DFT results

Q: What does r2SCAN+rVV10 give for olivine-type Mg2SiS4 (Pnma)?
A: The crystal density is 2.46 g/cc, the energy relative to competing phases is -46 meV atom⁻¹ and the cohesion energy is 4.30 eV/atom.

Q: What does r²SCAN give for lithium titanium oxide (Li₄TiO₄) (Cmcm, orthorhombic)?
A: The bulk modulus K is 87 GPa.

Task: estimate the r²SCAN result for SrFe31 (Fm-3m).
Answer: maximum atomic magnetic moment μ_max 2.84 μB, volume magnetization μ0M 2.45 T, absolute spin polarisation at the Fermi level 70 % and min(E_non-FM) − EFM 133 meV per magnetic atom

Q: What does r²SCAN give for the (001) surface plane of gadolinium copper antimonide (GdCuSb₂) (P4/nmm, tetragonal)?
A: The work function is 4.85 eV.

Q: What does r²SCAN give for Cᵢ in magnesium silicide (Mg₃Si₂) (P4/mbm, tetragonal) (remark: sensitive to the k-mesh)?
A: The interstitial carbon binding energy is -1.25 eV.

Task: estimate the r2SCAN+rVV10 result for potassium lutetium telluride (KLuTe₂) (R3̄m, rhombohedral).
Answer: formation energy per atom -1.57 eV/atom

Task: estimate the HSE06 result for Mg₂AlAsN₄ (Pmn2₁, orthorhombic).
Answer: calculated VBM–CBM gap 4.04 eV

Task: estimate the r²SCAN result for Hf2Ir (Pnma) (no spin).
Answer: crystal density 15.27 g/cc, cohesion energy 7.43 eV/atom and N(EF) 0.626 per eV per atom

Q: What does r2SCAN+U ΔSCF, scaled to measurement give for calcium scandium oxide (CaSc₂O₄) (Pnma, orthorhombic)?
A: The estimated E_abs (Ce³⁺, lowest 4f→5d) is 2.67 eV.

Q: What does r²SCAN give for CoGa₂Al intermetallic (Cmcm, orthorhombic)?
A: The net magnetic moment μ is 0.00 μB/atom.

Task: estimate the PBEsol result for praseodymium protactinium nitride (PrPa₁₅N₁₆) (Im3̄m, cubic) (remark: 4f moments left out).
Answer: net magnetic moment μ 0.00 μB/atom

Q: What does RPBE give for Li₃Cd₃Sn intermetallic (P6₃/m, hexagonal)?
A: The DFT-RPBE adsorption energy of atomic oxygen minus that of OH is 0.45 eV.

Task: estimate the r²SCAN result for the (100) surface plane of palladium bismuth arsenide (Pd₃Bi₂As) (Cmc2₁, orthorhombic).
Answer: work function 4.08 eV

Q: What does r²SCAN give for the (312) surface of TaNb6Au (Pm-3)?
A: The work function is 3.89 eV.

Q: What does r²SCAN give for the (303̄1) surface plane of SrNi₂Ir₃ intermetallic (P6/mmm, hexagonal) (spin-restricted)?
A: The surface formation energy is 2.00 J/m².

Measurements on SrY2O4 (Pnma) find a band gap of 6.1 eV (vacuum-ultraviolet reflectance) and a density of 5.28 g/cm³ (polycrystal, 298 K, 98.8% dense, geometric measurement).
Task: estimate the HSE06 result for strontium yttrium oxide (SrY₂O₄) (Pnma, orthorhombic).
Answer: calculated smallest valence-to-conduction band separation at the same k-point 5.33 eV, crystal density 5.36 g/cc and energy relative to competing phases 1 meV atom⁻¹

When CrB (Cmcm) is measured, the bulk modulus is 269 GPa (powder, X-ray diffraction under hydrostatic compression).
Q: What does r²SCAN give for tetragonal CrB?
A: The bulk modulus K is 270 GPa.

Q: What does the study of doping limits (r2SCAN+rVV10, against HSE06's band edges) give for Cu₂SiTe₃ (Cc, monoclinic)?
A: The n-type Fermi-level pinning position below the conduction band edge is 0.63 eV and the p-type doping limit relative to the valence band maximum is -0.72 eV.

Task: estimate the r²SCAN result for B3 BeTe.
Answer: effective hole mass mh* along the direction of largest mass 0.41 m_e, splitting between the top two valence bands at the VBM 0.00 eV, minimum splitting between the top two valence bands near the VBM 0.00 eV and energy separation between the VBM and the opposite-spin valence band edge 0.00 eV

Task: estimate the r2SCAN+rVV10 result for RbTaWO6 (Imma).
Answer: net magnetic moment μ 0.00 μB/atom

Task: estimate the r²SCAN result for the (100) surface plane of CdSiN₂ (Pna2₁, orthorhombic).
Answer: surface formation energy 1.72 J/m²

Q: What does r²SCAN give for the (0001) surface plane of strontium gallium oxide (Sr₃Ga₂O₆) (R3c, rhombohedral) (remark: may be polar)?
A: The surface formation energy is 1.01 J/m².

Task: estimate the r²SCAN result for the (100) surface plane of magnesium ruthenium boride (Mg₂Ru₅B₄) (Pbam, orthorhombic) (remark: on (100), O next to Mg, H to Ru).
Answer: r2SCAN energy of H₂O fragments coadsorbed on neighboring sites -1.86 eV

Task: estimate the r²SCAN result for strontium zirconium nickel arsenide (SrZrNi₂As₂) (P6₃/mmc, hexagonal).
Answer: elongation of the Wulff shape 1.08, equilibrium morphology flatness 1, dominant facet family's share of the equilibrium crystal shape (ECS) area 40 %, average surface energy γ_avg of the Wulff particle 1.19 J/m², ΔEf (5 nm particle) -0.776 eV/atom and sphericity of the equilibrium crystal shape 0.95

Q: What does r²SCAN give for ordered Ge₀.₇₅Si₀.₂₅ (P4̄m2, tetragonal)?
A: The elongation of the Wulff shape is 1.08, the equilibrium morphology flatness is 1, the average surface energy γ_avg of the Wulff particle is 1.23 J/m², the ΔEf (5 nm particle) is 0.219 eV/atom and the sphericity of the equilibrium crystal shape is 0.96.

Q: What does r²SCAN give for the (130) surface plane of zirconium nickel boride (Zr₃NiB₃) (Cmcm, orthorhombic) (spin-restricted)?
A: The work function is 3.89 eV.

Q: What does r2SCAN+rVV10 give for the (10-11) surface of CaSnSe2 (R-3m)?
A: The surface formation energy is 0.50 J/m².

Q: What does r2SCAN+rVV10 give for (NO2)8Au(AsF6)7F6 (P-1)?
A: The crystal density is 3.44 g/cc, the energy relative to competing phases is 0 meV atom⁻¹ and the cohesion energy is 3.49 eV/atom.

Q: What does DD-r2SCANH with spin-orbit coupling give for Li₂Ga₃SbO₈ (R3̄m, rhombohedral)?
A: The calculated VBM–CBM gap is 6.26 eV.

Q: What does r2SCANh give for Ag₁₆Zn₈TiSi₇Se₃₂ (I4̄, tetragonal)?
A: The volume per atom is 24.2 Å3/atom.

Q: What does r²SCAN give for the (221) surface plane of calcium cobalt platinum silicide (CaCoPt₂Si₂) (Cmmm, orthorhombic)?
A: The r2SCAN molecular adsorption energy of H₂S is -0.80 eV.

Q: What does r²SCAN give for actinium platinum iodide (AcPtI) (P3̄m1, trigonal)?
A: The bulk modulus K is 19 GPa.